formula & symmetry & case & experiment & method & remark & maximum zone-center phonon frequency (no LO-TO splitting) [cm⁻¹] \\
\hline
Be$_2$SnGeP$_4$ & #82 & under biaxial strain of -1.5% in the (001) plane & - & GGA-PBEsol & without LO-TO splitting & 633 \\
ZrGaZn$_2$ & #139 & - & - & GGA-PBEsol & without LO-TO splitting & 227 \\
BiCuO$_4$ & #65 & - & - & PET-OMat-S (machine-learned potential) & without LO-TO splitting & 541 \\
Y$_2$CuAgSn & #38 & at 6 GPa & - & PET-OMAD-S (machine-learned potential) & without LO-TO splitting & 220 \\
TaOs$_2$In & #225 & - & - & GGA-PBEsol & without LO-TO splitting & 198 \\
TaVGa & #74 & under biaxial strain of +0.5% in the (100) plane & - & GGA-PBEsol & without LO-TO splitting & 402 \\
WNbGe$_2$Si$_2$ & #8 & - & - & GGA-PBEsol & without LO-TO splitting & 366 \\
WRuCu$_2$ & #139 & - & - & MACE-MPA-0 (machine-learned potential) & without LO-TO splitting & 226 \\
Si$_4$Ge$_3$Sn & #6 & - & - & PET-OMAD-S (machine-learned potential) & without LO-TO splitting & 462 \\
ZnS & #186 & under biaxial strain of +2% in the (0001) plane & unstrained ZnS (F-43m): highest zone-centre phonon 277 cm⁻¹ (Raman scattering at room temperature) & GGA-PBEsol & without LO-TO splitting & 331 \\
HgSnAs$_2$ & #122 & - & - & r²SCAN & without LO-TO splitting & 225 \\
RhPd$_3$Zn$_4$ & #123 & - & - & r²SCAN & without LO-TO splitting & 235 \\